DFT results

Task: estimate the DFT-PBE result for ZrTiN2 (P4/mmm).
Answer: density of states N(E) averaged over approximately E_F ± 0.4 eV 0.394 states/eV per atom

Task: estimate the r2SCAN+D3(BJ) result for a sheet of WMoSe4 (C2/m) (1 layer).
Answer: VBM depth below vacuum 5.43 eV

Task: estimate the PBEsol+D3(BJ) result for AlInB6N8 (Cm) (remark: doubtful: it includes the strain energy of another functional's geometry).
Answer: alloy formation enthalpy from the Pm parent compounds AlB₃N₄ and InB₃N₄ 20.45 meV/atom

Q: What does DFT-r2SCAN give for a free-standing 2D crystal of monoclinic AsPTe₃ (C2/m) (2 layers thick)?
A: The theoretical VBM–CBM gap is 0.46 eV.

Task: estimate the rev-vdW-DF2 result for the As_Se defect (next to 2 Hf and 1 Sn) in monoclinic SnHfSe₄ (P2/m) (on 1 of 16 sublattice sites) (remark: doubtful: it includes the strain energy of another functional's geometry).
Answer: substitutional energy 1.47 eV

Task: estimate the DFT-PBE result for TaCrN2 (P-6).
Answer: density of states N(E) averaged over approximately E_F ± 0.4 eV 0.428 states/eV per atom, degree of spin polarisation around E_F 57.86 % and largest on-site spin moment 1.183 μB

Task: estimate the DFT-PBE result for a sheet of SnPtS2Se2 (Pm) (1 layer) (remark: doubtful: it includes the strain energy of another functional's geometry).
Answer: ΔE_f -0.36 eV atom⁻¹

Q: What does DFT (LDA) give for trigonal ordered Sn₀.₁₂₅Si₀.₃₇₅Ge₀.₅ (P3m1)?
A: The a-axis lattice constant is 3.967 Å and the length of lattice vector c is 13.14 Å.

Task: estimate the HSE06@PBE result for an anatase HfO₂(110) slab (7.0 Å thin film).
Answer: theoretical lowest direct bandgap 5.093 eV
When bulk HfO2 (monoclinic, P21/c) is measured, the smallest direct gap is 5.61 eV (powder, 300 K, diffuse reflectance).

Q: What does HSE06@PBE give for an A-type Y₂O₃(112̄0) slab (P3̄m1) (3.6 Å thin film)?
A: The theoretical lowest direct bandgap is 4.559 eV.
When bulk Y2O3 (Ia-3) is measured, the band gap is 5.6 eV (approximate value).

Task: estimate the rSCAN result for the neutral V_Ge defect (site 4 of 5) in monoclinic ordered Si₀.₅Ge₂.₅N₄ (Pm) (relative to the pure elements, supercell of 28 atoms) (remark: doubtful: it includes the strain energy of another functional's geometry).
Answer: formation energy 9.39 eV

Task: estimate the DFT-PBEsol result for Se substituting for S in Be5O4S (R3m) (1 in 4).
Answer: a-axis lattice constant 2.854 Å, length of lattice vector c 35.22 Å, average distance from the dopant site to its 4 nearest neighbors 2.045 Å and volumetric strain based on volume per atom 1.237 %